Computed values

Crystal	Space group	System	Method	Remark	Result	observed
Al8P7As	Cm	-	PBEsol	doubtful	direction-averaged hole mass m_h (harmonic mean) 0.311 m0	-
Sc3AlN4	C2/m	+4.5% shear strain between [100] and [010]	PBE	-	direction-averaged hole mass m_h (harmonic mean) 0.422 m0; strain energy E_s 8.624 meV atom⁻¹; shear stress component 5.716 GPa	-
Mg₂Cd₃Te₅	R3m	under uniaxial strain of +2% in the [0001] direction, other dimensions fixed	r2SCAN	-	direction-averaged hole mass m_h (harmonic mean) 0.319 m0; strain energy E_s 2.471 meV atom⁻¹; uniaxial stress (tension positive) 1.261 GPa	-
β-CuCl	-	-	PBE	-	direction-averaged hole mass m_h (harmonic mean) 0.908 m0	CuCl (F-43m): hole mass 2 m_e (experimental value from a literature table)
LaAgTa₂O₇	I4̄m2	-	optB88-vdW	-	direction-averaged hole mass m_h (harmonic mean) 4.016 m0	-
ScInN₂	Cm	-	PBE	-	direction-averaged hole mass m_h (harmonic mean) 0.671 m0	-
ScIn2GaO6	R3	-2% biaxial strain in the (0001) plane	r2SCAN	doubtful	direction-averaged hole mass m_h (harmonic mean) 1.344 m0	-
InAlO₃	P6₃/mmc	at 3 GPa	PBE	-	direction-averaged hole mass m_h (harmonic mean) 1.479 m0	-
MgTiO₃	C2/c	-	PBE	doubtful	direction-averaged hole mass m_h (harmonic mean) 3.284 m0	-
InAl₇P₅As₃	Cm	-	vdW-DF-C09	-	direction-averaged hole mass m_h (harmonic mean) 0.302 m0	-
BaSrZrGeO₆	F4̄3m	-	SCAN	doubtful	direction-averaged hole mass m_h (harmonic mean) 1.206 m0	-
Ag₃AsS₃	C2/c	ε_[001] = -1%, uniaxial	PBE+D3	doubtful	direction-averaged hole mass m_h (harmonic mean) 1.329 m0	-